According to DFT-r2SCAN, Mg<sub>2</sub>Rh<sub>5</sub>CuSi<sub>2</sub> (P4/mbm) has an abs(C<sub>Q</sub>) for Cu of 2.04 MHz, a highest nuclear quadrupole resonance frequency of copper of 1.02 MHz, an EFG tensor eigenvalue V<sub>zz</sub> for Si of 1.63 ×10²¹ V/m² and a η of the EFG at Si of 0.55. At the r2SCAN+U level, Mn<sub>2</sub>TaO<sub>5</sub> (Cmcm) shows an abs(C<sub>Q</sub>) for Ta of 645 MHz and a highest nuclear quadrupole resonance frequency of tantalum of 131 MHz. At the DFT-r2SCAN level, Sr<sub>2</sub>ZnGaN (P2<sub>1</sub>/m) shows an abs(C<sub>Q</sub>) for Ga of 46.9 MHz, a highest nuclear quadrupole resonance frequency of gallium of 23.6 MHz, an EFG tensor eigenvalue V<sub>zz</sub> for N of 1.96 ×10²¹ V/m², a η of the EFG at N of 0.42, an abs(C<sub>Q</sub>) for N of 0.967 MHz and a highest nuclear quadrupole resonance frequency of nitrogen of 0.828 MHz. According to DFT-r2SCAN, La8CoRuIr2 (P2/m) has an abs(C<sub>Q</sub>) for Ru of 58.6 MHz and a highest nuclear quadrupole resonance frequency of ruthenium of 17.4 MHz. According to r2SCAN+rVV10, AlTi<sub>4</sub>Te<sub>8</sub> (F-43m) has an abs(C<sub>Q</sub>) for Ti of 16.0 MHz and a highest nuclear quadrupole resonance frequency of titanium of 3.25 MHz. According to r2SCAN+U, InCrTaO6 (P42nm) has an abs(C<sub>Q</sub>) for Cr of 29.0 MHz, a highest nuclear quadrupole resonance frequency of chromium of 15.2 MHz, an EFG tensor eigenvalue V<sub>zz</sub> for Ta of 15.7 ×10²¹ V/m², a η of the EFG at Ta of 0.46, an abs(C<sub>Q</sub>) for Ta of 1204 MHz and a highest nuclear quadrupole resonance frequency of tantalum of 252 MHz. According to r2SCAN+rVV10, CaLa<sub>2</sub>Sb<sub>2</sub> (P4/mbm) has an abs(C<sub>Q</sub>) for La of 42.6 MHz, a highest nuclear quadrupole resonance frequency of lanthanum of 9.00 MHz, an EFG tensor eigenvalue V<sub>zz</sub> for Sb of 1.57 ×10²¹ V/m², a η of the EFG at Sb of 0.48, an abs(C<sub>Q</sub>) for Sb of 20.6 MHz and a highest nuclear quadrupole resonance frequency of antimony of 5.94 MHz. According to r2SCAN+rVV10, SrScInCl6 (P-31c) has an abs(C<sub>Q</sub>) for Sc of 0.289 MHz, a highest nuclear quadrupole resonance frequency of scandium of 0.062 MHz, an EFG tensor eigenvalue V<sub>zz</sub> for In of 0.74 ×10²¹ V/m², a η of the EFG at In of 0.00, an abs(C<sub>Q</sub>) for In of 13.8 MHz and a highest nuclear quadrupole resonance frequency of indium of 2.30 MHz. At the r2SCAN+U level, HfV<sub>2</sub>O<sub>6</sub> (C2/m) shows an abs(C<sub>Q</sub>) for V of 10.7 MHz and a highest nuclear quadrupole resonance frequency of vanadium of 2.29 MHz. According to DFT-r2SCAN, InAlO3 (R-3) has an abs(C<sub>Q</sub>) for Al of 1.79 MHz, a highest nuclear quadrupole resonance frequency of aluminum of 0.536 MHz, an EFG tensor eigenvalue V<sub>zz</sub> for O of -3.84 ×10²¹ V/m², a η of the EFG at O of 0.79, an abs(C<sub>Q</sub>) for O of 2.38 MHz and a highest nuclear quadrupole resonance frequency of oxygen of 0.651 MHz. According to DFT-r2SCAN, Ge1 Li2 Se4 Zr1 (P2/m) has an abs(C<sub>Q</sub>) for Ge of 8.47 MHz and a highest nuclear quadrupole resonance frequency of germanium of 1.41 MHz. At the DFT-r2SCAN level, NaGdGeO<sub>4</sub> (Pnma) shows an abs(C<sub>Q</sub>) for Gd of 496 MHz, a highest nuclear quadrupole resonance frequency of gadolinium of 255 MHz, an EFG tensor eigenvalue V<sub>zz</sub> for Ge of -6.08 ×10²¹ V/m², a η of the EFG at Ge of 0.98, an abs(C<sub>Q</sub>) for Ge of 28.8 MHz and a highest nuclear quadrupole resonance frequency of germanium of 4.41 MHz. At the r2SCAN+rVV10 level, C<sub>10</sub>H<sub>4</sub>ClMnO<sub>4</sub>S (P-1) shows an abs(C<sub>Q</sub>) for S of 25.8 MHz, a highest nuclear quadrupole resonance frequency of sulfur of 14.1 MHz, an EFG tensor eigenvalue V<sub>zz</sub> for Cl of 34.7 ×10²¹ V/m², a η of the EFG at Cl of 0.14, an abs(C<sub>Q</sub>) for Cl of 68.5 MHz and a highest nuclear quadrupole resonance frequency of chlorine of 34.3 MHz. At the DFT-r2SCAN level, Hf<sub>6</sub>MnBi<sub>2</sub> (P-62m) shows an abs(C<sub>Q</sub>) for Bi of 7.09 MHz and a highest nuclear quadrupole resonance frequency of bismuth of 1.10 MHz. At the r2SCAN+U level, SrCu2(BO3)2 (I-42m) shows an abs(C<sub>Q</sub>) for Cu of 46.9 MHz, a highest nuclear quadrupole resonance frequency of copper of 23.7 MHz, an EFG tensor eigenvalue V<sub>zz</sub> for B of 2.60 ×10²¹ V/m², a η of the EFG at B of 0.06, an abs(C<sub>Q</sub>) for B of 2.55 MHz and a highest nuclear quadrupole resonance frequency of boron of 1.28 MHz. At the r2SCAN+U level, Na2CrF4 (P21/c) shows an abs(C<sub>Q</sub>) for Cr of 11.9 MHz and a highest nuclear quadrupole resonance frequency of chromium of 6.08 MHz. According to DFT-r2SCAN, ZrSbSe (Immm) has an abs(C<sub>Q</sub>) for Sb of 328 MHz, a highest nuclear quadrupole resonance frequency of antimony of 93.3 MHz, an EFG tensor eigenvalue V<sub>zz</sub> for Se of -4.01 ×10²¹ V/m² and a η of the EFG at Se of 0.61. At the r2SCAN+rVV10 level, Rb<sub>3</sub>PaSb<sub>3</sub>Se<sub>8</sub> (R-3m) shows an abs(C<sub>Q</sub>) for Sb of 41.8 MHz and a highest nuclear quadrupole resonance frequency of antimony of 12.5 MHz. According to r2SCAN+rVV10, LaPd4Bi4 (I4/m) has an abs(C<sub>Q</sub>) for Pd of 89.1 MHz, a highest nuclear quadrupole resonance frequency of palladium of 26.7 MHz, an EFG tensor eigenvalue V<sub>zz</sub> for Bi of -45.3 ×10²¹ V/m², a η of the EFG at Bi of 0.11, an abs(C<sub>Q</sub>) for Bi of 462 MHz and a highest nuclear quadrupole resonance frequency of bismuth of 76.9 MHz. At the r2SCAN+U level, AlCrTaO6 (P42nm) shows an abs(C<sub>Q</sub>) for Cr of 31.5 MHz, a highest nuclear quadrupole resonance frequency of chromium of 16.0 MHz, an EFG tensor eigenvalue V<sub>zz</sub> for Ta of 15.6 ×10²¹ V/m², a η of the EFG at Ta of 0.27, an abs(C<sub>Q</sub>) for Ta of 1197 MHz and a highest nuclear quadrupole resonance frequency of tantalum of 255 MHz. As measured, BaGa2 (P6/mmm) has a quadrupole coupling of 18.4 MHz (for Ga, for ⁶⁹Ga, by nuclear magnetic resonance, on a powder). At the DFT-r2SCAN level, AlB2-type BaGa2 (P6/mmm) shows an abs(C<sub>Q</sub>) for Ga of 14.4 MHz and a highest nuclear quadrupole resonance frequency of gallium of 7.19 MHz. According to DFT-r2SCAN, La<sub>2</sub>Mg<sub>3</sub>Cu<sub>2</sub> (C2/m) has an abs(C<sub>Q</sub>) for Cu of 31.4 MHz and a highest nuclear quadrupole resonance frequency of copper of 16.1 MHz. At the DFT-r2SCAN level, Th<sub>2</sub>N<sub>2</sub>Po (I4/mmm) shows an abs(C<sub>Q</sub>) for N of 0.331 MHz, a highest nuclear quadrupole resonance frequency of nitrogen of 0.248 MHz, an EFG tensor eigenvalue V<sub>zz</sub> for Po of -1.36 ×10²¹ V/m² and a η of the EFG at Po of 0.00. At the DFT-r2SCAN level, Ta2V3Ge (P63/mmc) shows an abs(C<sub>Q</sub>) for V of 2.67 MHz, a highest nuclear quadrupole resonance frequency of vanadium of 0.568 MHz, an EFG tensor eigenvalue V<sub>zz</sub> for Ge of -9.10 ×10²¹ V/m², a η of the EFG at Ge of 0.00, an abs(C<sub>Q</sub>) for Ge of 43.1 MHz and a highest nuclear quadrupole resonance frequency of germanium of 7.19 MHz. According to r2SCAN+rVV10, K2NiSe2 (Immm) has an abs(C<sub>Q</sub>) for Ni of 52.9 MHz, a highest nuclear quadrupole resonance frequency of nickel of 26.5 MHz, an EFG tensor eigenvalue V<sub>zz</sub> for Se of -15.1 ×10²¹ V/m² and a η of the EFG at Se of 0.19. At the DFT-r2SCAN level, PdSO4 (P42/m) shows an abs(C<sub>Q</sub>) for O of 8.58 MHz and a highest nuclear quadrupole resonance frequency of oxygen of 2.44 MHz. At the DFT-r2SCAN level, BiMgPtO<sub>6</sub> (P4<sub>2</sub>nm) shows an abs(C<sub>Q</sub>) for Mg of 3.76 MHz and a highest nuclear quadrupole resonance frequency of magnesium of 1.12 MHz. At the r2SCAN+U+rVV10 level, TlSrMnBr<sub>6</sub> (P-3) shows an abs(C<sub>Q</sub>) for Mn of 21.4 MHz and a highest nuclear quadrupole resonance frequency of manganese of 6.41 MHz. According to DFT-r2SCAN, Pd<sub>6</sub>GeAs<sub>2</sub> (P-62m) has an abs(C<sub>Q</sub>) for As of 42.6 MHz and a highest nuclear quadrupole resonance frequency of arsenic of 21.3 MHz. According to DFT-r2SCAN, Hf2MnCo5B2 (P4/mbm) has an abs(C<sub>Q</sub>) for Mn of 11.4 MHz, a highest nuclear quadrupole resonance frequency of manganese of 3.42 MHz, an EFG tensor eigenvalue V<sub>zz</sub> for B of -0.24 ×10²¹ V/m², a η of the EFG at B of 0.51, an abs(C<sub>Q</sub>) for B of 0.240 MHz and a highest nuclear quadrupole resonance frequency of boron of 0.125 MHz. At the DFT-r2SCAN level, TiTaP (Pnma) shows an abs(C<sub>Q</sub>) for Ta of 818 MHz, a highest nuclear quadrupole resonance frequency of tantalum of 173 MHz, an EFG tensor eigenvalue V<sub>zz</sub> for P of 3.08 ×10²¹ V/m² and a η of the EFG at P of 0.09. At the DFT-r2SCAN level, Sr2PtRuO6 (C2/m) shows an abs(C<sub>Q</sub>) for Ru of 104 MHz and a highest nuclear quadrupole resonance frequency of ruthenium of 29.8 MHz.